Crystal & Space group & Case & experiment & Theory & Volume [Å³ per atom] \\
\hline
rhombohedral gallium phosphide (GaP) & #166 & P = 12 GPa & GaP (F-43m) at ambient pressure: volume = 20.24 Å³/atom (diffraction) & DFT (PBEsol) & 18.4 \\
rhombohedral Mn$_2$PCl & #166 & - & - & DFT (PBE) & 17.9 \\
TaVSe5 & I4mm & at 4.5 GPa & - & PET-OMAD-S (machine-learned potential) & 30.6 \\
cubic ordered Al$_{0.75}$Ga$_{0.25}$P & #215 & -1.5% uniaxial deformation along [001] & - & DFT (PBEsol) & 20.3 \\
trigonal ordered Cd$_{0.25}$Zn$_{0.75}$S & #156 & +1.2% uniaxial deformation along [1-100] & - & Stillinger-Weber (force field) & 21.1 \\
monoclinic MgCd$_2$ZnO$_4$ & #8 & P = 15 GPa & - & DFT (PBEsol) & 10.5 \\
trigonal TaW$_2$MoN$_4$ & #156 & under biaxial strain of +2.4% in the (0001) plane & - & PET-OMAD-S (machine-learned potential) & 12.2 \\
hexagonal AlP$_3$N$_4$ & #187 & - & - & PBE+D3(BJ) & 11.4 \\
rhombohedral Ag$_2$Cu$_3$NiIn$_2$ & #160 & P = 3 GPa & - & DFT (r2SCAN) & 14.8 \\
CSn3 & P-4m2 & - & - & DFT (PBEsol) & 23.7 \\
brownmillerite Sr2In2O5 & Ima2 & +1.6% uniaxial strain along [100] & unstrained Sr2In2O5 (Ima2): volume = 15.46 Å³/atom (diffraction) & DFT (PBEsol) & 15.6 \\
tetragonal ordered Hf$_{0.75}$Zr$_{0.25}$O$_2$ & #111 & under biaxial strain of -1.5% in the (001) plane & - & PET-OMAD-S (machine-learned potential) & 10.7 \\
trigonal Sc$_2$Ge$_2$Te$_5$ & #164 & -3.6% uniaxial deformation along [0001] & - & rev-vdW-DF2 & 28.0 \\
tetragonal ordered AlP$_{0.6}$As$_{0.4}$ & #119 & under biaxial strain of -1.5% in the (110) plane & - & DFT (PBEsol) & 21.1 \\
rhombohedral TiMo & #166 & - & - & DFT (r2SCAN) & 16.2 \\
cubic lanthanum titanium trioxide & #221 & - & volume = 12.05 Å³/atom (diffraction) & LDA+U & 11.7 \\